DFT results

Sn4S2Se5Te (P3m1) / HISS+SOC / electronic DOS in a window of about ±0.4 eV centered on the Fermi energy 0.112 states/eV per atom
Mg2ScPd (F-43m) / r2SCAN+SOC / volume per atom 18.8 A^3/atom
K2CdSiS4 (I-42m) / SCAN / calculated band-gap energy 3.50 eV
Ag2MnSiS3Se (Cm) / r2SCAN meta-GGA / mh* (harmonic average over directions) 1.050 m_0 / maximum spin magnetic moment on a single atom 4.379 μ_B
TiNb2CN2 (Amm2) / AM05 / electronic DOS in a window of about ±0.2 eV centered on the Fermi energy 0.698 states/eV per atom
RbMg4P2As (P4/mmm), +3.6% uniaxial strain along [100], other dimensions held / DFT (PBEsol) / strain energy per atom 8.114 meV/atom / longitudinal stress in uniaxial tension (+) or compression (−) 2.879 GPa
Cu2O (red copper oxide) (Pn-3m), +1% biaxial strain in the (110) plane / DFT (PBEsol) / volume per atom 12.6 A^3/atom [experimental value: unstrained Cu2O (Pn-3m): volume = 12.96 Å³/atom (diffraction)]
HgAl2Se2Te2 (C2) / PET-OMat-S (machine-learned potential) / formation enthalpy -0.54 eV per atom
Sr4Au4AsP3 (Imm2) / r2SCAN meta-GGA (remark: doubtful: it includes the strain energy of another functional's geometry) / E_mix (ref. SrAuP and SrAuAs, both Cmc21) 0.930 meV/atom
HfNCl (Pmmn) / rev-vdW-DF2 (remark: doubtful: two programs disagree under rev-vdW-DF2) / volume per atom 19.2 A^3/atom
V4Cr (I4/m) / PBEsol+SOC / electronic DOS in a window of about ±0.2 eV centered on the Fermi energy 1.425 states/eV per atom
Li3Sb (trilithium antimonide) (Fm-3m) / RS-DDH / calculated band-gap energy 1.23 eV [experimental value: band gap = 1.25 eV (β)]
Zr5TiSn2 (I4/mmm), +4.5% shear strain between [001] and [110] / TM / electronic DOS in a window of about ±0.2 eV centered on the Fermi energy 1.239 states/eV per atom / strain energy per atom 10.79 meV/atom / τ_shear 3.669 GPa
YScGa2N4 (P4mm) / LDA (VWN) / calculated smallest direct gap 0.401 eV
Ca6ZrS8 (Fm-3m) / DFT (PBEsol) / mh* (harmonic average over directions) 0.612 m_0 / arithmetic mean of the Voigt and Reuss shear moduli 36.39 GPa / Hill Young's modulus EH 89.33 GPa / elastic stiffness constant C11 119.0 GPa / elastic stiffness constant C12 22.44 GPa
Sc2Zr2FeRuCo2 (I4mm) / DFT (PBEsol) / electronic DOS in a window of about ±0.2 eV centered on the Fermi energy 0.417 states/eV per atom
ZnHfN2 (I-42d) / DFT (PBEsol) / formation enthalpy -1.00 eV per atom
Cu3NbS3Se (R3m) / DFT (PBEsol) / elastic stiffness constant C13 31.79 GPa / elastic stiffness constant C33 74.48 GPa / elastic stiffness constant C44 36.53 GPa / Poisson's ratio (Voigt–Reuss–Hill average) 0.241 / longitudinal sound velocity vl (polycrystalline) 4.192 km s⁻¹ / shear sound speed (polycrystalline) 2.448 km s⁻¹
Au4ZnGe2 (P4/mmm), on the lattice of Rh4ZnGe2 / DFT (PBEsol) / electronic DOS in a window of about ±0.2 eV centered on the Fermi energy 0.272 states/eV per atom
Ba2MnZn2As2O2 (I4/mmm) / PBEsol+SOC / electronic DOS in a window of about ±0.2 eV centered on the Fermi energy 0.266 states/eV per atom / maximum spin magnetic moment on a single atom 4.200 μ_B / maximum absolute site-resolved orbital moment m_orb 0.003 μ_B
Hf2CN (Pmma), on the lattice of Nb2CN / r2SCAN meta-GGA / calculated band-gap energy 0.00 eV
MgGaTlSe2Te2 (C2), +4.5% shear strain between [001] and [010] / HSE06 hybrid DFT (remark: without LO-TO splitting) / ω_max(Γ) 258 cm⁻¹
HfPdGe (Pnma) / PET-OMAD-S (machine-learned potential) / arithmetic mean of the Voigt and Reuss shear moduli 75.75 GPa / Hill Young's modulus EH 195.2 GPa / maximum phonon frequency at Γ (simulation cell) 241.9 cm⁻¹ / Poisson's ratio (Voigt–Reuss–Hill average) 0.289 / longitudinal sound velocity vl (polycrystalline) 4.606 km s⁻¹ / shear sound speed (polycrystalline) 2.510 km s⁻¹
Cu2Ga2SeSTe2 (C2) / r2SCAN meta-GGA / volume per atom 23.6 A^3/atom
Pt2CuAl3 (P-3m1) / MACE-MPA-0 (machine-learned potential) / elastic stiffness constant C11 229.0 GPa / elastic stiffness constant C12 137.0 GPa / elastic stiffness constant C13 106.1 GPa / elastic stiffness constant C33 229.9 GPa / elastic stiffness constant C44 21.24 GPa
Pd9Mg2Zn (P-3m1) / r2SCAN meta-GGA / calculated density 9.914 g/cm^3 / mean nearest-neighbour distance 2.742 Å / a 5.537 Å / c-axis lattice parameter 6.762 Å / mean bond length at the Zn site for 12-fold coordination 2.751 Å / mean bond length at the Mg site for 12-fold coordination 2.773 Å
Ba3Zn3SbAs2H3 (R3) / r2SCAN+SOC / volume per atom 21.6 A^3/atom
Li2ZrI6 (R-3) / rVV10 (remark: without LO-TO splitting) / ω_max(Γ) 241 cm⁻¹
Cr2Ni3Pt3 (Fmmm) / PBEsol+SOC / net magnetization 0.57 μ_B/atom
TiAlC2 (P4/mmm) / HISS+SOC / volume per atom 9.8 A^3/atom
LaAg4Al2 (I4/mmm) / PET-OMat-S (machine-learned potential) (remark: without LO-TO splitting) / ω_max(Γ) 324 cm⁻¹
CaMg3H4As4 (P2) / DFT (PBEsol) (remark: doubtful) / total (electronic + ionic) dielectric constant 14.8